{"compound": "FeGeO3", "space_group": "P2/m", "method": "r2SCAN+U", "E_f [eV per atom]": -1.71}
{"compound": "TiSi5O12", "space_group": "C2", "method": "r2SCAN", "mean atomic volume [Å3/atom]": 13.3}
{"compound": "Sc2O3", "space_group": "C2/m", "system": "nonmagnetic calculation", "method": "r2SCAN", "calculated energy band gap [eV]": 4.37, "experiment": "Sc2O3 (Ia-3): band gap = 6.3 eV"}
{"compound": "MgBe2O3", "space_group": "Imm2", "system": "(100) surface", "method": "r2SCAN", "surface formation energy [J/m^2]": 1.15}
{"compound": "Ru2Te3Se", "space_group": "P21", "method": "HSE06", "net magnetic moment μ [μB/atom]": 0.00}
{"compound": "HgGeO3", "space_group": "R-3", "method": "HSE06+D3", "calculated energy band gap [eV]": 1.73}
{"compound": "TiPt5Hg2", "space_group": "P4/mmm", "method": "isotropic Eliashberg theory in r2SCAN", "isotropic Eliashberg T_c (r2SCAN) [K]": 0.0}
{"compound": "BaCuAuO4", "space_group": "C2/m", "method": "r2SCAN", "calculated smallest direct band-gap energy E_g,dir [eV]": 1.29}
{"compound": "Ir2InP", "space_group": "Pmmn", "method": "r2SCAN", "mean atomic volume [Å3/atom]": 16.6}
{"compound": "NiBeP", "space_group": "F-43m", "system": "(110) surface plane, nonmagnetic calculation", "method": "r2SCAN", "remark": "perhaps lowered by a distortion", "surface formation energy [J/m^2]": 1.45}
{"compound": "CuFe2Se3", "space_group": "Pnma", "method": "r2SCAN", "net magnetic moment μ [μB/atom]": 0.00}
{"compound": "TlCuCd2Sb2Se2S4", "space_group": "I-42m", "method": "HSE06", "calculated energy band gap [eV]": 2.02}